Relaxed structures from a DFT study of Ta on Zr's site in ZrSiO4 (I41/amd)

They can include metastable forms and reference structures, such as a clean host or a free molecule. Learned potentials proposed many of the starting structures, and made any amorphous part.

A periodic cell (O64Si16TaZr15, charge +1), relaxed in r2SCAN with forces of up to 0.11 eV/Å left:
96
Lattice="6.6226 -6.6226 5.988 6.6226 6.6226 5.988 -6.6226 -6.6226 5.988" pbc="T T T"
O -1.218 -1.656 2.665
O 1.218 -1.656 2.665
Si 0 -1.656 3.742
Zr 3.31 1.653 3.741
O 3.33 -2.878 4.174
O 3.331 -0.435 4.175
O 0 -2.874 4.817
O 0 -0.439 4.818
Zr 0 -4.969 5.237
Si 3.351 -1.656 5.241
O -4.539 -4.959 5.667
O -2.093 -4.968 5.66
O 2.093 -4.969 5.66
O 4.539 -4.959 5.668
O 4.539 1.647 5.668
O 2.094 1.655 5.66
O 2.14 -1.657 6.326
O 4.616 -1.657 6.294
Si -3.312 -4.967 6.735
Si 3.312 -4.967 6.736
Zr 0 -1.658 6.726
Ta 6.623 -1.655 6.734
Si 3.313 1.654 6.736
Zr 6.622 4.966 6.745
O 6.623 -6.139 7.146
O 6.624 2.827 7.146
O 0 -6.19 7.153
O 0 -3.744 7.162
O 6.623 -3.663 7.179
O 6.623 0.35 7.179
O -3.311 -6.186 7.81
O 3.311 -6.186 7.811
O -3.32 -3.741 7.804
O 3.32 -3.74 7.804
O 3.32 0.427 7.804
O 3.311 2.873 7.811
Zr -3.309 -8.278 8.238
Zr 3.31 -8.279 8.236
Si 0 -4.971 8.227
Si 6.623 -4.928 8.23
Zr 3.295 -1.656 8.245
Si 6.623 1.616 8.23
O 5.438 -1.657 8.582
O 7.807 -1.657 8.582
O -1.217 -8.279 8.679
O 1.218 -8.28 8.679
O -1.217 -1.656 8.654
O 1.217 -1.656 8.654
O -1.215 -4.979 9.309
O 1.215 -4.979 9.309
O 5.402 -4.948 9.297
O 7.844 -4.949 9.297
O 5.403 1.636 9.298
O 7.844 1.636 9.298
Si 0 -8.28 9.746
Zr 3.312 -4.97 9.729
Si 0 -1.656 9.73
Si 6.623 -1.656 9.713
Zr 3.314 1.656 9.729
Zr 9.933 1.657 9.73
O 3.293 -9.5 10.162
O 3.293 -7.058 10.163
O 3.323 -2.873 10.151
O 9.923 -2.872 10.151
O 3.323 -0.44 10.152
O 9.923 -0.441 10.151
O 0 -2.874 10.805
O 6.623 -2.874 10.781
O 0.001 -0.439 10.806
O 6.623 -0.439 10.781
O -0.001 -9.465 10.877
O 0 -7.095 10.877
Zr 0 -11.606 11.215
Si 3.273 -8.279 11.229
Zr 0.001 -4.953 11.216
Zr 6.624 -4.966 11.222
Si 3.314 -1.657 11.232
Si 9.932 -1.656 11.232
O 4.53 -4.967 11.649
O 2.085 -4.976 11.656
O 2.007 -8.28 12.281
O 4.483 -8.28 12.314
O 2.089 -1.657 12.299
O 4.533 -1.657 12.306
O 8.712 -1.656 12.306
O 11.158 -1.656 12.298
Si 3.311 -4.969 12.724
Zr 6.624 -1.656 12.725
O 6.623 -6.191 13.149
O 6.624 -3.746 13.141
O 3.303 -6.196 13.792
O 3.312 -3.75 13.8
Zr 3.327 -8.28 14.233
Si 6.623 -4.966 14.215
O 5.407 -4.957 15.296
O 7.839 -4.957 15.296

A periodic cell (O64Si16TaZr15, charge -1), relaxed in r2SCAN with forces of up to 0.14 eV/Å left:
96
Lattice="6.6226 -6.6226 5.988 6.6226 6.6226 5.988 -6.6226 -6.6226 5.988" pbc="T T T"
O -1.221 -1.657 2.681
O 1.221 -1.657 2.68
Si 0 -1.659 3.75
Zr 3.311 1.65 3.75
O 3.308 -2.876 4.172
O 3.31 -0.442 4.175
O 0.001 -2.881 4.818
O 0.001 -0.44 4.822
Zr 0 -4.97 5.246
Si 3.324 -1.661 5.251
O -4.522 -4.977 5.672
O -2.088 -4.973 5.673
O 2.088 -4.973 5.673
O 4.522 -4.978 5.669
O 2.086 1.657 5.674
O 4.52 1.667 5.669
O 2.102 -1.663 6.321
O 4.541 -1.663 6.316
Si -3.306 -4.974 6.745
Si 3.308 -4.974 6.744
Zr -0.001 -1.657 6.749
Ta 6.623 -1.662 6.742
Si 3.306 1.658 6.743
Zr 6.624 4.963 6.742
O 0 -6.194 7.168
O 6.622 -6.179 7.166
O 0 -3.76 7.178
O 6.622 -3.743 7.175
O 6.621 0.424 7.169
O 6.621 2.859 7.171
O -3.308 -6.196 7.813
O 3.308 -6.195 7.812
O -3.299 -3.761 7.82
O 3.302 -3.761 7.82
O 3.303 0.441 7.815
O 3.308 2.875 7.816
Zr -3.31 -8.283 8.239
Zr 3.311 -8.282 8.244
Si 0 -4.98 8.246
Si 6.622 -4.96 8.239
Zr 3.317 -1.659 8.215
Si 6.622 1.637 8.239
O 5.422 -1.654 8.616
O 7.822 -1.654 8.614
O -1.219 -8.28 8.69
O 1.218 -8.28 8.688
O -1.224 -1.658 8.675
O 1.224 -1.658 8.673
O -1.217 -4.992 9.32
O 1.219 -4.99 9.319
O 5.405 -4.976 9.315
O 7.841 -4.976 9.314
O 5.403 1.649 9.315
O 7.842 1.649 9.314
Zr 3.314 -4.972 9.741
Si 0.001 -1.657 9.738
Si 6.623 -1.657 9.716
Zr 3.311 1.654 9.738
Zr 9.934 1.654 9.734
Si 0.001 -8.281 9.76
O 3.313 -9.5 10.16
O 3.311 -7.063 10.164
O 3.331 -2.875 10.152
O 9.911 -2.875 10.152
O 3.328 -0.441 10.156
O 9.916 -0.442 10.157
O 0.001 -2.881 10.803
O 6.624 -2.877 10.785
O 0.001 -0.434 10.805
O 6.624 -0.443 10.791
O 0.001 -9.484 10.856
O 0.002 -7.083 10.862
Si 3.298 -8.283 11.238
Zr 6.62 -4.97 11.236
Si 3.319 -1.661 11.23
Si 9.926 -1.66 11.231
Zr 0.001 -11.587 11.26
Zr 0 -4.977 11.257
O 2.102 -4.956 11.659
O 4.535 -4.965 11.661
O 2.083 -8.286 12.305
O 4.521 -8.285 12.307
O 2.101 -1.663 12.299
O 4.535 -1.661 12.306
O 8.711 -1.662 12.309
O 11.145 -1.663 12.299
Si 3.317 -4.964 12.732
Zr 6.621 -1.66 12.734
O 6.622 -6.181 13.164
O 6.623 -3.747 13.158
O 3.322 -6.181 13.804
O 3.316 -3.747 13.804
Zr 3.307 -8.28 14.202
Si 6.622 -4.963 14.233
O 5.406 -4.953 15.31
O 7.84 -4.954 15.308

A periodic cell (O64Si16TaZr15, atomic moments summing to 0.8 μB), relaxed in r2SCAN with forces of up to 0.14 eV/Å left:
96
Lattice="6.6226 -6.6226 5.988 6.6226 6.6226 5.988 -6.6226 -6.6226 5.988" pbc="T T T"
O -1.218 -1.656 2.666
O 1.219 -1.655 2.668
Si 0 -1.654 3.742
Zr 3.312 1.657 3.741
O 3.308 -2.872 4.165
O 3.308 -0.435 4.165
O 0 -2.871 4.817
O 0 -0.436 4.816
Zr 0.001 -4.965 5.232
Si 3.321 -1.653 5.24
O -4.526 -4.972 5.663
O -2.087 -4.967 5.665
O 2.089 -4.967 5.665
O 4.527 -4.972 5.662
O 2.088 1.659 5.664
O 4.528 1.663 5.663
O 2.097 -1.654 6.313
O 4.537 -1.653 6.308
Si -3.308 -4.968 6.736
Si 3.31 -4.968 6.736
Zr 0 -1.652 6.739
Ta 6.624 -1.658 6.735
Si 3.309 1.659 6.735
Zr 6.625 4.97 6.733
O 0.001 -6.188 7.157
O 6.623 -6.179 7.159
O 0.001 -3.748 7.167
O 6.624 -3.742 7.164
O 6.623 0.43 7.166
O 6.623 2.87 7.158
O -3.309 -6.189 7.807
O 3.31 -6.188 7.807
O -3.303 -3.75 7.81
O 3.304 -3.751 7.81
O 3.305 0.442 7.81
O 3.31 2.88 7.806
Zr -3.311 -8.278 8.233
Zr 3.312 -8.277 8.238
Si 0.001 -4.971 8.235
Si 6.623 -4.957 8.233
Zr 3.317 -1.654 8.218
Si 6.623 1.647 8.232
O 5.426 -1.655 8.605
O 7.82 -1.655 8.605
O -1.217 -8.275 8.676
O 1.217 -8.274 8.676
O -1.221 -1.654 8.659
O 1.222 -1.654 8.659
O -1.216 -4.982 9.311
O 1.219 -4.981 9.31
O 5.404 -4.969 9.307
O 7.843 -4.969 9.307
O 5.403 1.663 9.306
O 7.843 1.664 9.306
Si 0 -8.276 9.75
Zr 3.314 -4.965 9.733
Si 0 -1.654 9.729
Si 6.623 -1.654 9.711
Zr 3.312 1.659 9.73
Zr 9.934 1.659 9.728
O 3.327 -2.87 10.148
O 9.919 -2.871 10.149
O 3.33 -0.437 10.149
O 9.917 -0.437 10.149
O 3.315 -9.496 10.153
O 3.316 -7.056 10.153
O 0 -2.875 10.8
O 6.624 -2.871 10.785
O 0 -0.434 10.802
O 6.623 -0.436 10.783
O 0 -9.475 10.853
O 0.001 -7.078 10.856
Zr 0.001 -11.583 11.241
Si 3.304 -8.276 11.227
Zr 0.001 -4.969 11.24
Zr 6.621 -4.965 11.225
Si 3.318 -1.654 11.225
Si 9.928 -1.654 11.225
O 2.096 -4.959 11.652
O 4.535 -4.963 11.654
O 2.088 -8.276 12.295
O 4.526 -8.277 12.301
O 2.093 -1.654 12.291
O 4.537 -1.654 12.3
O 8.711 -1.654 12.302
O 11.152 -1.654 12.293
Si 3.314 -4.962 12.724
Zr 6.622 -1.655 12.723
O 6.624 -3.74 13.148
O 6.624 -6.182 13.155
O 3.318 -6.181 13.797
O 3.313 -3.742 13.795
Zr 3.307 -8.276 14.205
Si 6.623 -4.959 14.223
O 5.406 -4.949 15.299
O 7.841 -4.949 15.299

A periodic cell (O168Si42TaZr41, charge +1), relaxed in r2SCAN with forces of up to 0.14 eV/Å left:
252
Lattice="-13.2452 0 5.988 -6.6226 -13.2452 0 3.3113 3.3113 14.9701" pbc="T T T"
O -4.622 -8.278 0.306
Si -3.314 -4.969 0.748
O -6.623 -12.746 1.156
O -6.623 -10.279 1.19
O -9.936 -12.805 1.823
O -3.323 -6.196 1.815
O -3.309 -3.751 1.822
Si -6.623 -11.543 2.247
Si -6.622 -5.014 2.247
Zr -3.311 -1.655 2.242
O -7.809 -8.278 2.595
O -5.441 -8.278 2.594
O -5.406 -1.672 2.665
O -1.216 -1.64 2.665
O -12.025 -11.585 3.319
O -7.846 -11.562 3.308
O -7.845 -4.994 3.308
O -5.4 -4.993 3.309
Zr -9.937 -11.593 3.742
Si -6.625 -8.278 3.725
Zr -9.936 -4.962 3.742
Zr -3.307 -4.963 3.741
Si -6.624 -1.664 3.742
O -9.922 -9.491 4.16
O -9.923 -7.065 4.16
O -3.328 -7.065 4.16
O -9.933 -2.875 4.168
O -3.311 -2.873 4.163
O -3.313 -0.437 4.164
O -13.263 -9.497 4.82
O -6.625 -9.496 4.79
O -13.262 -7.062 4.819
O -6.625 -7.06 4.79
O -6.624 -2.884 4.813
O -6.623 -0.442 4.81
O 0.001 -0.427 4.812
Zr -13.248 -11.594 5.241
Zr -6.622 -11.591 5.237
Si -9.936 -8.278 5.245
Zr -13.247 -4.964 5.242
Zr -6.622 -4.965 5.237
Si -9.934 -1.654 5.24
Si -3.311 -1.655 5.239
O -17.786 -11.578 5.67
O -15.343 -11.591 5.661
O -11.154 -11.585 5.661
O -8.716 -11.589 5.659
O -11.152 -4.971 5.662
O -8.714 -4.968 5.66
O -4.53 -4.967 5.659
O -2.091 -4.97 5.66
O -15.4 -8.277 6.329
O -11.163 -8.277 6.306
O -8.714 -8.277 6.312
O -4.538 -8.278 6.311
O -8.715 -1.655 6.313
O -4.532 -1.658 6.31
O -2.091 -1.654 6.311
O -11.157 -1.648 6.311
Si -16.56 -11.587 6.736
Si -9.934 -11.588 6.736
Zr -13.255 -8.277 6.731
Zr -6.625 -8.279 6.736
Si -9.933 -4.967 6.736
Si -3.31 -4.968 6.734
Zr -6.623 -1.655 6.739
Zr -13.245 -1.649 6.743
O -13.253 -10.366 7.16
O -6.624 -10.369 7.153
O -13.252 -6.184 7.159
O -6.619 -6.187 7.154
O -13.245 -3.741 7.162
O -6.62 -3.75 7.161
O -6.623 0.439 7.157
O 0.001 0.439 7.16
O -16.568 -10.359 7.802
O -9.933 -10.368 7.807
O -9.932 -6.187 7.809
O -3.311 -6.186 7.809
O -9.934 -3.745 7.807
O -3.31 -3.75 7.809
O -9.934 0.442 7.811
O -3.311 0.437 7.808
Si -13.247 -11.588 8.232
Si -6.623 -11.587 8.232
Zr -16.539 -8.278 8.247
Zr -9.936 -8.278 8.235
Zr -3.31 -8.28 8.233
Si -13.245 -4.963 8.234
Si -6.62 -4.969 8.233
Zr -9.931 -1.654 8.232
Zr -3.311 -1.654 8.232
O -12.03 -8.275 8.65
O -14.464 -8.276 8.659
O -7.841 -8.277 8.658
O -5.404 -8.276 8.657
O -7.841 -1.655 8.659
O -5.401 -1.658 8.657
O -1.219 -1.657 8.658
O -12.028 -1.639 8.651
O -18.646 -11.562 9.296
O -14.467 -11.585 9.304
O -12.028 -11.589 9.305
O -14.466 -4.968 9.304
O -12.026 -4.965 9.307
O -7.839 -4.97 9.305
O -5.401 -4.971 9.312
O -1.22 1.66 9.306
O 1.22 1.659 9.305
Zr -16.554 -11.594 9.73
Zr -9.936 -11.588 9.729
Si -13.24 -8.276 9.732
Si -6.622 -8.277 9.732
Zr -9.934 -4.967 9.728
Zr -3.309 -4.967 9.73
Si -6.62 -1.656 9.731
Si 0.001 -1.657 9.731
Si -13.244 -1.647 9.73
O -16.572 -9.491 10.148
O -9.936 -9.497 10.155
O -9.934 -7.059 10.155
O -3.311 -7.054 10.156
O -9.935 -2.874 10.152
O -3.31 -2.883 10.156
O -9.936 -0.436 10.156
O -3.311 -0.437 10.158
O -13.243 -9.496 10.803
O -6.618 -9.496 10.806
O -13.243 -7.056 10.804
O -6.621 -7.058 10.808
O -13.245 -2.869 10.8
O -6.62 -2.875 10.806
O -6.619 -0.437 10.805
O -0.003 -0.438 10.806
Si -16.561 -8.278 11.232
Si -9.934 -8.278 11.228
Si -3.311 -8.275 11.224
Zr -13.24 -4.964 11.229
Zr -6.623 -4.966 11.23
Si -9.935 -1.657 11.228
Si -3.311 -1.66 11.222
Zr -6.621 1.657 11.227
Zr 0 1.655 11.226
O -17.776 -11.588 11.649
O -15.338 -11.586 11.65
O -11.146 -4.966 11.656
O -8.704 -4.966 11.654
O -4.528 -4.967 11.676
O -2.092 -4.968 11.678
O -4.53 1.656 11.653
O -2.09 1.657 11.653
O 2.091 1.653 11.653
O -15.339 -8.278 12.298
O -11.151 -8.278 12.305
O -8.714 -8.279 12.301
O -4.524 -8.264 12.308
O -11.152 -1.657 12.303
O -8.713 -1.658 12.299
O -4.524 -1.672 12.307
O -2.098 -1.671 12.307
Zr -13.243 -8.279 12.726
Zr -6.627 -8.282 12.726
Si -9.925 -4.967 12.726
Si -3.311 -4.967 12.741
Zr -13.244 -1.654 12.727
Zr -6.626 -1.653 12.725
Zr 0.005 -1.653 12.725
Si -9.934 1.656 12.724
Si -3.31 1.66 12.724
O -13.245 -3.746 13.149
O -13.244 -10.371 13.15
O -6.618 -10.37 13.152
O -13.245 -6.187 13.15
O -6.596 -6.19 13.159
O -6.595 -3.745 13.159
O -6.618 0.433 13.151
O -0.004 0.434 13.152
O -16.558 -10.37 13.798
O -9.932 -10.374 13.805
O -9.917 -6.184 13.804
O -9.917 -3.751 13.804
O -9.931 0.436 13.797
O -3.31 0.436 13.797
O -3.312 -6.151 13.872
O -3.312 -3.784 13.873
Zr -9.932 -8.282 14.224
Zr -3.311 -8.297 14.208
Si -13.242 -4.966 14.222
Si -6.577 -4.967 14.221
Zr -9.932 -1.655 14.223
Zr -3.311 -1.638 14.207
Si -6.621 1.654 14.222
Si 0 1.655 14.223
O -14.465 -8.277 14.646
O -12.023 -8.277 14.65
O -7.837 -8.279 14.644
O -12.023 -1.657 14.648
O -7.836 -1.657 14.644
O -5.393 -8.267 14.653
O -5.392 -1.668 14.653
O -1.229 -1.667 14.653
O -14.459 -4.967 15.303
O -12.019 -4.967 15.294
O -7.779 -4.968 15.313
O -5.312 -4.968 15.277
O -5.4 1.648 15.295
O -1.22 1.649 15.296
O -7.84 1.654 15.296
O 1.221 1.662 15.295
Si -13.245 -8.279 15.72
Si -6.62 -8.276 15.719
Zr -9.928 -4.969 15.712
Ta -3.312 -4.967 15.718
Si -6.619 -1.66 15.719
Zr -3.311 1.648 15.724
Zr -9.933 1.653 15.718
O -16.556 -9.498 16.147
O -9.932 -9.505 16.146
O -9.927 -7.06 16.143
O -9.926 -2.881 16.144
O -3.311 -0.499 16.127
O -9.931 -0.439 16.143
O -3.311 -2.967 16.16
O -13.247 -9.498 16.794
O -13.245 -7.059 16.796
O -6.612 -7.049 16.785
O -13.245 -2.875 16.795
O -6.61 -2.887 16.785
O -6.623 -0.443 16.794
Si -9.932 -8.281 17.215
Zr -13.242 -4.967 17.218
Zr -6.644 -4.967 17.23
Si -9.932 -1.659 17.215
Zr -6.625 1.653 17.213
O -11.159 -4.969 17.637
O -8.721 -4.969 17.645
O -4.529 1.64 17.635
O -8.714 1.653 17.642
O -15.342 -8.264 18.295
O -11.152 -8.279 18.288
O -11.151 -1.658 18.288
O -8.713 -1.662 18.29
Zr -13.24 -8.281 18.713
Si -9.947 -4.968 18.715
Si -9.935 1.65 18.712
O -13.271 -6.189 19.146
O -13.271 -3.744 19.146
O -6.625 2.875 19.136
O -9.935 0.438 19.791
O -9.934 2.874 19.785
Si -13.292 -4.967 20.208
O -12.031 -1.655 20.632

A periodic cell (O168Si42TaZr41, charge -1), relaxed in r2SCAN:
252
Lattice="-13.2452 0 5.988 -6.6226 -13.2452 0 3.3113 3.3113 14.9701" pbc="T T T"
O -4.536 -8.28 0.33
Si -3.306 -4.962 0.749
O -6.623 -12.8 1.173
O -6.621 -10.362 1.168
O -9.937 -12.812 1.822
O -3.301 -6.177 1.824
O -3.307 -3.744 1.823
Si -6.622 -11.574 2.239
Si -6.621 -4.982 2.24
Zr -3.312 -1.655 2.245
O -7.82 -8.277 2.617
O -5.426 -8.276 2.618
O -5.402 -1.659 2.672
O -1.221 -1.652 2.671
O -12.027 -11.592 3.32
O -7.84 -11.588 3.318
O -7.838 -4.967 3.318
O -5.403 -4.969 3.319
Zr -9.933 -11.586 3.739
Si -6.623 -8.278 3.721
Zr -9.931 -4.969 3.74
Zr -3.311 -4.968 3.74
Si -6.622 -1.657 3.741
O -9.917 -9.498 4.164
O -9.916 -7.059 4.163
O -3.327 -7.058 4.163
O -9.932 -2.875 4.168
O -3.31 -2.876 4.169
O -3.31 -0.435 4.168
O -13.247 -9.499 4.815
O -6.623 -9.495 4.796
O -13.247 -7.058 4.814
O -6.622 -7.062 4.798
O -6.622 -2.875 4.816
O -6.622 -0.439 4.815
O -0.001 -0.437 4.816
Zr -13.244 -11.59 5.239
Zr -6.623 -11.591 5.234
Si -9.929 -8.278 5.235
Zr -13.243 -4.965 5.241
Zr -6.622 -4.966 5.235
Si -9.931 -1.656 5.239
Si -3.311 -1.655 5.239
O -17.766 -11.6 5.662
O -15.332 -11.593 5.664
O -11.152 -11.589 5.663
O -8.713 -11.589 5.665
O -11.149 -4.969 5.663
O -8.711 -4.968 5.666
O -4.531 -4.967 5.665
O -2.092 -4.97 5.665
O -15.346 -8.279 6.312
O -11.148 -8.279 6.308
O -8.71 -8.278 6.309
O -4.535 -8.277 6.31
O -11.147 -1.654 6.313
O -8.712 -1.657 6.312
O -4.529 -1.656 6.312
O -2.092 -1.655 6.313
Si -16.552 -11.595 6.737
Si -9.933 -11.591 6.736
Zr -13.252 -8.276 6.736
Zr -6.624 -8.277 6.731
Si -9.931 -4.968 6.736
Si -3.312 -4.968 6.736
Zr -6.622 -1.657 6.736
Zr -13.244 -1.648 6.733
O -13.245 -10.373 7.16
O -6.623 -10.366 7.155
O -13.245 -6.182 7.162
O -6.618 -6.189 7.159
O -13.243 -3.744 7.162
O -6.618 -3.749 7.163
O -6.62 0.434 7.162
O 0 0.438 7.161
O -16.545 -10.381 7.812
O -9.933 -10.372 7.808
O -9.933 -6.186 7.809
O -3.313 -6.186 7.81
O -9.932 -3.749 7.809
O -3.311 -3.749 7.81
O -9.93 0.431 7.81
O -3.312 0.435 7.809
Si -13.245 -11.591 8.233
Si -6.623 -11.586 8.229
Zr -16.56 -8.278 8.213
Zr -9.936 -8.279 8.23
Zr -3.314 -8.277 8.234
Si -13.244 -4.963 8.233
Si -6.619 -4.969 8.234
Zr -9.935 -1.656 8.234
Zr -3.312 -1.657 8.235
O -14.463 -8.278 8.66
O -12.023 -8.277 8.66
O -7.842 -8.279 8.656
O -5.405 -8.278 8.658
O -12.024 -1.654 8.661
O -7.841 -1.657 8.659
O -5.403 -1.656 8.66
O -1.221 -1.655 8.659
O -18.65 -11.589 9.306
O -14.461 -11.593 9.308
O -12.025 -11.59 9.305
O -14.461 -4.963 9.309
O -12.025 -4.965 9.307
O -7.84 -4.97 9.304
O -5.4 -4.969 9.309
O -1.22 1.659 9.302
O 1.218 1.661 9.303
Zr -16.558 -11.587 9.728
Si -13.245 -8.277 9.729
Si -6.624 -8.278 9.73
Zr -9.932 -4.968 9.73
Zr -3.31 -4.967 9.738
Si -13.246 -1.654 9.73
Si -6.623 -1.657 9.732
Si -0.002 -1.655 9.732
Zr -3.312 1.655 9.731
O -16.573 -9.496 10.151
O -9.934 -9.498 10.155
O -9.933 -7.06 10.155
O -3.312 -7.055 10.157
O -9.934 -2.875 10.156
O -3.312 -2.878 10.157
O -9.933 -0.436 10.156
O -3.311 -0.44 10.16
O -13.245 -9.496 10.803
O -6.622 -9.498 10.802
O -13.244 -7.059 10.804
O -6.623 -7.058 10.801
O -13.246 -2.872 10.805
O -6.623 -2.877 10.802
O -6.62 -0.437 10.803
O -0.003 -0.433 10.802
Si -16.562 -8.277 11.223
Si -9.934 -8.279 11.227
Si -3.312 -8.272 11.233
Zr -13.245 -4.965 11.229
Zr -6.623 -4.967 11.232
Si -9.933 -1.655 11.228
Si -3.311 -1.661 11.233
Zr -6.624 1.655 11.227
Zr -0.001 1.656 11.226
O -2.093 1.655 11.65
O -17.778 -11.588 11.653
O -15.339 -11.584 11.652
O -11.152 -4.967 11.653
O -8.716 -4.966 11.651
O -4.528 -4.967 11.67
O -2.095 -4.966 11.67
O -4.53 1.655 11.65
O 2.091 1.658 11.65
O -15.341 -8.276 12.295
O -11.155 -8.278 12.297
O -8.714 -8.278 12.298
O -4.532 -8.262 12.302
O -11.154 -1.656 12.299
O -8.715 -1.655 12.3
O -4.531 -1.673 12.303
O -2.091 -1.671 12.304
Si -16.559 -11.588 12.724
Zr -13.246 -8.277 12.724
Zr -6.621 -8.276 12.727
Si -9.934 -4.967 12.726
Si -3.311 -4.967 12.746
Zr -13.245 -1.654 12.725
Zr -6.62 -1.656 12.726
Zr -0.001 -1.657 12.728
Si -3.312 1.655 12.725
O -13.247 -10.368 13.149
O -6.625 -10.372 13.145
O -6.622 -6.183 13.148
O -6.622 -3.749 13.148
O -6.628 0.44 13.146
O 0.002 0.439 13.145
O -13.249 -6.185 13.152
O -13.248 -3.746 13.152
O -16.559 -10.368 13.797
O -9.936 -10.368 13.793
O -9.933 -6.187 13.796
O -3.311 -6.164 13.85
O -3.311 -3.77 13.85
O -9.933 -3.745 13.795
O -9.936 0.438 13.796
O -3.312 0.438 13.795
Zr -9.936 -8.28 14.224
Zr -3.312 -8.274 14.241
Si -13.246 -4.966 14.226
Si -6.607 -4.966 14.227
Zr -9.935 -1.655 14.223
Zr -3.311 -1.66 14.241
Si -6.625 1.657 14.221
Si 0 1.656 14.221
O -14.469 -8.278 14.645
O -12.031 -8.278 14.646
O -7.846 -8.281 14.644
O -5.414 -8.286 14.644
O -12.029 -1.652 14.647
O -7.847 -1.651 14.646
O -5.414 -1.643 14.644
O -1.209 -1.645 14.644
O -14.468 -4.966 15.298
O -12.027 -4.966 15.296
O -7.833 -4.966 15.293
O -5.396 -4.967 15.299
O -7.846 1.658 15.292
O -5.409 1.655 15.295
O -1.217 1.654 15.293
O 1.217 1.659 15.294
Si -13.249 -8.277 15.719
Si -6.629 -8.282 15.718
Zr -9.927 -4.967 15.721
Ta -3.311 -4.966 15.718
Si -6.628 -1.65 15.719
Zr -3.312 1.649 15.716
Zr -9.935 1.658 15.719
O -16.557 -9.493 16.148
O -9.935 -9.5 16.143
O -9.933 -7.063 16.143
O -9.932 -2.868 16.141
O -3.31 -2.881 16.138
O -9.935 -0.432 16.144
O -3.31 -0.445 16.143
O -13.252 -9.497 16.791
O -13.25 -7.058 16.79
O -6.634 -7.068 16.794
O -13.248 -2.874 16.791
O -6.633 -2.864 16.793
O -6.627 -0.43 16.792
Si -9.934 -8.281 17.215
Zr -13.241 -4.967 17.22
Zr -6.62 -4.966 17.195
Si -9.933 -1.653 17.216
Zr -6.622 1.657 17.217
O -11.155 -4.967 17.642
O -8.717 -4.967 17.642
O -8.716 1.657 17.64
O -4.531 1.652 17.641
O -15.338 -8.262 18.292
O -11.153 -8.28 18.288
O -11.155 -1.654 18.286
O -8.715 -1.651 18.289
Zr -13.248 -8.276 18.715
Si -9.935 -4.967 18.713
Si -9.935 1.656 18.713
O -13.245 -6.184 19.137
O -13.248 -3.748 19.138
O -6.618 2.873 19.135
O -9.935 0.436 19.783
O -9.935 2.875 19.783
Si -13.26 -4.966 20.215
O -12.022 -1.652 20.633
